{"formula": "BaMgYWO6", "sg": "Cm", "xc": "DFT-r2SCAN", "calculated energy gap [eV]": 0.00}
{"formula": "BaMgCu", "sg": "P4/nmm", "xc": "DFT-PBEsol", "frequency of the lowest Γ-point optical mode (negative values denote imaginary frequencies) [cm-1]": 49.06, "ab-plane electron-phonon resistivity at 300 K [μΩ·cm]": 21.99, "λe-ph": 0.439, "electron mean free path λ (300 K) [nm]": 5.977}
{"formula": "Ag4Si", "sg": "Cmmm", "xc": "optPBE-vdW", "density of states N(E) averaged over approximately EF ± 0.2 eV [states/eV per atom]": 0.362}
{"formula": "TaN2F4", "sg": "P-1", "xc": "vdW-DF2", "remark": "doubtful: the cell's symmetry or starting geometry may have kept it from a lower structure", "heat of formation [eV per atom]": -2.22}
{"formula": "Ga3BP3Bi", "sg": "Amm2", "xc": "DFT-PBEsol", "remark": "doubtful: the gap is so narrow that the bands may be inverted", "direction-averaged hole mass mh (harmonic mean) [m0]": 0.136}
{"formula": "InBiSe", "sg": "P2_1/m", "xc": "DFT (LDA)", "frequency of the lowest Γ-point optical mode (negative values denote imaginary frequencies) [cm-1]": 31.09}
{"formula": "Ca2SSe", "sg": "R-3m", "case": "(0001)-plane biaxial strain: +1.5%", "xc": "DFT-r2SCAN", "volume [Å³/atom]": 25.2}
{"formula": "BaNi2Si2", "sg": "C2/m", "xc": "optB86b-vdW", "volume [Å³/atom]": 19.4, "measured": "BaNi2Si2 (Cmcm): volume 19.70 Å³/atom (diffraction)"}
{"formula": "SrZnWO5", "sg": "C2/c", "xc": "EV93", "remark": "doubtful", "average electron effective mass [m0]": 1.60}
{"formula": "In2AlNAs2", "sg": "I-4m2", "xc": "r²SCAN+rVV10", "volume [Å³/atom]": 21.6}
{"formula": "AlTaO4 (aluminum tantalate)", "sg": "C2/c", "xc": "DFT-r2SCAN", "remark": "doubtful", "frequency of the lowest Γ-point optical mode (negative values denote imaginary frequencies) [cm-1]": 167.9, "average ε∞": 4.657, "polarization-averaged long-wavelength refractive index": 2.158}
{"formula": "CsNdO2", "sg": "R-3m", "xc": "vdW-DF2", "frequency of the lowest Γ-point optical mode (negative values denote imaginary frequencies) [cm-1]": 46.43}
{"formula": "Fe2Zn2Ge", "sg": "P-3m1", "xc": "DFT-r2SCAN", "volume [Å³/atom]": 14.7}
{"formula": "VWS2Se2", "sg": "Cm", "xc": "SCAN+rVV10", "density of states N(E) averaged over approximately EF ± 0.2 eV [states/eV per atom]": 0.456}
{"formula": "La2AsTe", "sg": "R-3m", "case": "(11-20)-plane biaxial strain: -1%", "xc": "DFT-r2SCAN", "density of states N(E) averaged over approximately EF ± 0.2 eV [states/eV per atom]": 0.435, "mean magnitude of the group velocity on the Fermi surface [10⁵ m/s]": 5.475, "total energy per atom referenced to zero strain [meV atom⁻¹]": 2.388, "average in-plane normal stress (+ tensile, − compressive) [GPa]": -1.219}
{"formula": "NiGe", "sg": "P4/nmm", "case": "-1.5% biaxial strain in the (110) plane", "xc": "DFT-HSE06", "frequency of the lowest Γ-point optical mode (negative values denote imaginary frequencies) [cm-1]": 122.5}